[DFT-r2SCAN] α-titanium in P63/mmc, (20-21) face: E_surf = 2.21 J/m^2; vs measured: Ti (P63/mmc): mean surface energy 1.7 J/m²
[DFT-r2SCAN] ScAl3N4 in Cm: formation energy per atom = -1.61 eV atom⁻¹
[DFT-r2SCAN] erbium orthovanadate in I41/a (remark: 4f moments left out): magnetic moment per atom = 0.00 Bohr magnetons per atom
[DFT-r2SCAN] cesium metatitanate in Cmcm: magnetic moment per atom = 0.00 Bohr magnetons per atom
[DFT-r2SCAN] ThPt3 in P63/mmc: modulus of rigidity (G) = 44 GPa, tensile modulus = 122 GPa
[DFT-r2SCAN] Ti10Bi3O5 in C2/m: ρ = 6.72 g/cm3, cohesive energy of the solid = 5.35 eV atom⁻¹, total density of states (TDOS) at EF = 0.421 per eV per atom
[r2SCAN+U] Cs8Fe8SnGe15O48 in P1: bulk modulus K = 35 GPa
[DFT-r2SCAN] SnHPO3 in R3: ρ = 3.20 g/cm3, E_compound − E_competing phases = 42 meV per atom, cohesive energy of the solid = 4.51 eV atom⁻¹
[r2SCAN+rVV10] Ba5Ru2O9(O2) in C2/c, (001) face: ionization potential (IP) = 2.88 eV
[DFT-r2SCAN] GeSi2O6 in C2/c: ρ = 2.97 g/cm3, E_compound − E_competing phases = 42 meV per atom, cohesive energy of the solid = 5.94 eV atom⁻¹
[r2SCAN+rVV10] Cs5RbPtTe2 in Amm2, (131) face: E_surf = 0.31 J/m^2
[DFT-r2SCAN] cerium(IV) silicate in I41/amd, (100) face: E_surf = 0.78 J/m^2
[DFT-HSE06] magnesium scandium selenide in Pmma: calculated direct band gap = 1.47 eV; vs measured: MgSc2Se4 (Fd-3m): band gap 2.3 eV (powder, optical absorption)
[DFT-r2SCAN] BaPtSb in P63/mmc: bulk modulus K = 64 GPa
[DFT-r2SCAN] Y2PdSn6 in Cmmm, (041) face: vacuum work function = 3.99 eV
[DFT-r2SCAN] Hf2N2Te in Immm: modulus of rigidity (G) = 59 GPa, tensile modulus = 152 GPa
[DFT-HSE06] KHg2AlO4 in P2/c: calculated direct band gap = 3.81 eV
[DFT-r2SCAN] RbCdBr3 in Pnma: magnetic moment per atom = 0.00 Bohr magnetons per atom
[DFT-r2SCAN] Ba3Pd2 in C2/m: formation energy per atom = -0.49 eV atom⁻¹
[DFT-r2SCAN] TiIrO4 in Cmmm: formation energy per atom = -2.07 eV atom⁻¹
[DFT-HSE06] NaSnP in P63mc: calculated direct band gap = 1.51 eV
[r2SCAN+rVV10] Cd3Zn7Cl16 in P-1: formation energy per atom = -1.28 eV atom⁻¹
[r2SCAN+rVV10] LiBiTeO6 in P42nm: average volume per atom = 11.6 Å³ per atom
[r2SCAN+rVV10] CsBa3Cu3P3 in R3m: ρ = 4.88 g/cm3, cohesive energy of the solid = 3.76 eV atom⁻¹, total density of states (TDOS) at EF = 0.312 per eV per atom